{"formula": "zinc-blende SiGe", "sg": "F-43m, no. 216", "xc": "MACE-MPA-0 (machine-learned potential)", "average volume per atom [A^3/atom]": 21.7}
{"formula": "Si3C2Ge", "sg": "Imm2, no. 44", "xc": "PET-OMat-S (machine-learned potential)", "average volume per atom [A^3/atom]": 13.3}
{"formula": "In2ScLaO6", "sg": "P-6m2", "xc": "PBE", "average volume per atom [A^3/atom]": 15.3}
{"formula": "rock-salt rubidium hydride", "case": "-1% biaxial strain in the (001) plane", "xc": "LDA", "average volume per atom [A^3/atom]": 24.1, "lab value": "unstrained RbH (Fm-3m): volume = 27.35 Å³/atom (298 K, diffraction)"}
{"formula": "3R-niobium disulphide", "xc": "PBE+rVV10L", "average volume per atom [A^3/atom]": 19.7}
{"formula": "Ca2FeVO6", "sg": "P4/mmm, no. 123", "xc": "PET-OMat-S (machine-learned potential)", "average volume per atom [A^3/atom]": 11.4}
{"formula": "stannous oxide", "sg": "Pmn2_1, no. 31", "case": "-0.5% uniaxial strain along [001]", "xc": "PET-OMat-S+D3(BJ) (machine-learned potential)", "average volume per atom [A^3/atom]": 18.0, "lab value": "unstrained SnO (P4/nmm): volume = 18.13 Å³/atom (296 K, diffraction)"}
{"formula": "gallium(III) arsenide", "case": "+1.5% biaxial strain in the (001) plane", "xc": "rSCAN", "average volume per atom [A^3/atom]": 23.3, "lab value": "unstrained GaAs (F-43m): volume = 22.59 Å³/atom (diffraction)"}
{"formula": "NiAs-type MnSb", "sg": "P63/mmc", "xc": "MACE-MPA-0 (machine-learned potential)", "average volume per atom [A^3/atom]": 20.2, "lab value": "volume = 21.26 Å³/atom (diffraction)"}
{"formula": "Al2AsSb", "sg": "P-4m2", "xc": "PBEsol", "average volume per atom [A^3/atom]": 25.9}
{"formula": "CdCoSe2", "sg": "R3m, no. 160", "xc": "optB88-vdW", "average volume per atom [A^3/atom]": 24.4}
{"formula": "Ga2Al3", "sg": "Immm", "xc": "SevenNet-0 (machine-learned potential)", "remark": "doubtful: it relaxed to a cell whose proportions differ from the given one's by over 8%", "average volume per atom [A^3/atom]": 17.3}